Computed values

rhombohedral FeAu$_6$HgBi$_4$Sb$_{12}$ [R$\bar{3}$] | r²SCAN | maximum magnetic moment on an individual atom: 2.81 Bohr magnetons | magnetization: 0.00 T | magnitude of the spin polarization at the Fermi level: 0.00 %
orthorhombic Hf$_9$AlSi$_4$ (hafnium aluminum silicide) [Fmmm] | r²SCAN (remark: the magnetic order is undecided) | maximum magnetic moment on an individual atom: 0.13 Bohr magnetons | magnetization: 0.01 T | magnitude of the spin polarization at the Fermi level: 4 % | magnetic energy difference ΔE = E$_{other}$ − E$_{FM}$ (lowest-energy other order): 12 meV per magnetic atom
orthorhombic Mn-Fe-Rh-Pb compound Mn$_2$FeRh$_4$Pb [Pmmn] | r²SCAN | maximum magnetic moment on an individual atom: 3.97 Bohr magnetons | magnetization: 1.37 T | magnitude of the spin polarization at the Fermi level: 99 % | magnetic energy difference ΔE = E$_{other}$ − E$_{FM}$ (lowest-energy other order): 49 meV per magnetic atom
hexagonal Ir$_3$B (iridium boride) [P6$_3$/mmc] | r²SCAN | maximum magnetic moment on an individual atom: 0.29 Bohr magnetons | magnetization: 0.00 T | magnitude of the spin polarization at the Fermi level: 0.00 % | magnetic energy difference ΔE = E$_{other}$ − E$_{FM}$ (lowest-energy other order): -7 meV per magnetic atom
monoclinic Ni-Pt compound NiPt [Pm] | r²SCAN (remark: the magnetic order is undecided) | maximum magnetic moment on an individual atom: 1.06 Bohr magnetons | magnetization: 0.52 T | magnitude of the spin polarization at the Fermi level: 43 % | magnetic energy difference ΔE = E$_{other}$ − E$_{FM}$ (lowest-energy other order): 0.0 meV per magnetic atom [observed: Ni0.5Pt0.5 (alloy, Fm-3m): ordered moment = 0.28 μB (for Ni, magnetic diffuse neutron scattering), saturation moment per atom = 0.22 μB (average moment per atom)]
monoclinic SrIrO$_4$ (strontium iridium oxide) [C2/c] | r²SCAN | maximum magnetic moment on an individual atom: 0.92 Bohr magnetons | magnetization: 0.00 T | magnetic energy difference ΔE = E$_{other}$ − E$_{FM}$ (lowest-energy other order): -146 meV per magnetic atom
MgVO2 [I41/amd] | r2SCAN+U | maximum magnetic moment on an individual atom: 2.19 Bohr magnetons | magnetization: 0.00 T | magnetic energy difference ΔE = E$_{other}$ − E$_{FM}$ (lowest-energy other order): -228 meV per magnetic atom
triclinic Ag$_3$V(SO$_4$)$_3$ [P$\bar{1}$] | r²SCAN (remark: the magnetic order is undecided) | maximum magnetic moment on an individual atom: 1.56 Bohr magnetons | magnetization: 0.10 T | magnetic energy difference ΔE = E$_{other}$ − E$_{FM}$ (lowest-energy other order): 0.0 meV per magnetic atom